Calculated properties

| Crystal | Space group | Case | Functional | Remark | Magnetization M [Bohr magnetons per atom] | measured |
|---|---|---|---|---|---|---|
| In4MnPd5 | P4/mmm | - | LDA | not the ground state | 0.4 | - |
| manganese aluminum | Pm-3m | +1.6% biaxial strain parallel to (001) | HSE06 | - | 1.8 | - |
| pyrochlore Lu2V2O7 | Fd-3m | at p = 4 GPa | PBEsol | - | 0.2 | Lu2V2O7 (pyrochlore, Fd-3m) at ambient pressure: saturation moment per atom = 0.169 μB (4.2 K) |
| FeNiF6 | R-3 | lattice fixed to that of FePdF6 | LDA | doubtful: the cells may be in different spin or electronic states, so their differences needn't come from the stated change | 0.7 | - |
| MnCoPd2Ni2 | P2/m | +1.5% uniaxial deformation along [010] | AM05 | - | 1.2 | - |
| TiCu2 | Cmcm | - | PBEsol | - | 0.3 | - |
| UAuSb2 | P4/nmm | +2% biaxial strain in the (001) plane | r2SCAN | - | 0.0 | unstrained UAuSb2 (P4/nmm): saturation moment per atom = 0.2 μB (1.9 K, spontaneous magnetization) |
| CoNiFe6 | Cmmm | strained +4.5% in shear between [010] and [100] | HSE06 | - | 2.5 | - |
| CoAl2TeO8 | Cmmm | - | LAK | - | 0.1 | - |
| IrNi5 | P-62m | - | AM05 | - | 0.6 | - |
| Co2FeAl | Fm-3m | - | r2SCAN | - | 1.3 | saturation moment per atom = 1.23 μB (L2_1) |
| lanthanum orthoferrite | R-3c | - | GAM | - | 1.0 | LaFeO3 (orthorhombic perovskite, Pnma): saturation moment per atom = 0.0088 μB (single crystal, in a saturating field, weak ferromagnetic moment of canted antiferromagnet, bulk) |
| Heusler TiFe2Si | - | lattice fixed to that of TiFe2Ge | r2SCAN | - | 0.0 | - |
| HfTaV2O6 | R3 | lattice fixed to that of TiTaV2O6 | r2SCAN | - | 0.5 | - |
| MnPdP | Pmmn | spins up-up-down-down | r2SCAN | - | 0.0 | - |
| Co4Pt3Mn2 | C2/m | -3.6% biaxial strain parallel to (001) | HSE06 | - | 1.8 | - |
| Fe4Pd3Ni | I4/mmm | - | r2SCAN | - | 1.7 | - |
| BaCr2O5 | Pmmn | +3% uniaxial strain along [001] | r²SCAN+rVV10 | - | 0.0 | - |
| Ba2IrO4 | P4/mmm | - | HSE06 | - | 0.0 | - |
| Cs3TiF6 | I4/mmm | - | PBEsol | - | 0.1 | - |
| FePd4Zn | P4/mmm | - | PBEsol | not the ground state | 0.0 | - |
| MnPtSe4 | C2/m | - | r²SCAN+rVV10 | - | 0.5 | - |
| alpha-Sr2CrO4 | - | parallel magnetic moments | r2SCAN | - | 0.3 | - |
| rock-salt cobalt monoxide | Fm-3m | +0.8% biaxial strain parallel to (110) | LAK | not the ground state | 1.5 | - |
| KNiGaF6 | P312 | - | r2SCAN | - | 0.2 | - |
| Fe6ZrGe4 | R-3m | parallel magnetic moments | WC | - | 1.0 | - |
| CoPt7 | Fm-3m | -1% biaxial strain in the (001) plane | HSE06 | doubtful | 0.6 | - |
| Fr2CuCl5 | P4/mmm | +0.75% biaxial strain parallel to (001) | HSE06 | doubtful: the k-mesh, or the interpolation on it, may be too coarse | 0.2 | - |
| CrPt2 | Immm | lattice fixed to that of NbPt2 | LDA | - | 0.3 | - |
| CrRh2Sn | Fm-3m | - | PBEsol | - | 1.0 | - |
| YCu2O4 | I41/a | - | PBEsol | - | 0.1 | - |
| Co2NiAl | P4/mmm | - | PBEsol | - | 0.7 | - |